Simulation summary

[DFT-HSE06] BaGa₂SeSTe₂ in Ama2 (remark: doubtful: it includes the strain energy of another functional's geometry): excess enthalpy over a mechanical mixture of Cccm BaGa₂Se₂Te₂ and Cccm BaGa₂S₂Te₂ = 0.974 meV per atom
[DFT-PBEsol] AgGaI₄ in I4̄, at 3 GPa: lowest optical phonon frequency at Γ (imaginary shown as negative) = 39.26 cm⁻¹, mean clamped-ion dielectric constant = 5.933, long-wavelength index of refraction (isotropic average) = 2.436, optical anisotropy Δn (ne − no) = 0.023
[DFT-HSE06] Na₂V₂Br₅Cl in Amm2 (remark: not the ground state; doubtful: two programs disagree under PBEsol): net magnetic moment μ = 0.6 μB/atom
[optB88-vdW] La₂NiIr in Cm: atomic volume = 27 Å³ per atom
[DFT-HSE06] RbFeSe₂ in C2/c: maximum site-projected spin moment = 3.735 μ_B [expt.: ordered moment = 2.66 μB (for Fe, moment perpendicular to chain)]
[PBEsol+DMFT] HfZrMoZn in P4mm: largest long-lived d-shell local moment in the paramagnetic state = 0.108 μ_B, maximum instantaneous local moment of a d shell = 1.714 μ_B, quasiparticle mass enhancement = 1.043
[vdW-DF2] Bi₂Te₃ (bismuth(III) telluride) in Pnma: atomic volume = 42 Å³ per atom [expt.: Bi2Te3 (R-3m): volume = 33.95 Å³/atom (diffraction)]
[PET-MAD-S 1.6 (machine-learned potential)] CsK2BiF6 in R3, at 3 GPa: atomic volume = 19 Å³ per atom
[OFR2] SrSi₂ (strontium disilicide) in R3̄m: average DOS within approximately ±0.2 eV of the Fermi level = 0.170 states/eV per atom, relative energy vs. the I41/amd polymorph = 13.54 meV per atom
[DFT-r2SCAN] In2AsN in P4/mmm: atomic volume = 18 Å³ per atom
[PBEsol on HSE06 bands with spin–orbit coupling] half-Heusler TiPtGe (remark: doubtful: the result may have an error that comes from the set-up or the analysis): Tr(μh)/3 at T = 300 K = 86.50 cm²/Vs
[r2SCAN-L] MnFeAl2 in P4/mmm, +1% biaxial strain in the (100) plane: calculated band gap = 0.0 eV
[LAK] CuSnAs in P6₃mc: average DOS within approximately ±0.2 eV of the Fermi level = 0.328 states/eV per atom
[DFT-PBEsol] CaLa₂GeN in P4/mmm: B0 = 74 GPa
[DFT-r2SCAN] In₄Ga₃As₇ in R3m: atomic volume = 26 Å³ per atom
[DFT-HSE06] BaSrMgSb₂ in Cmc2₁: average electron effective mass = 0.29 mₑ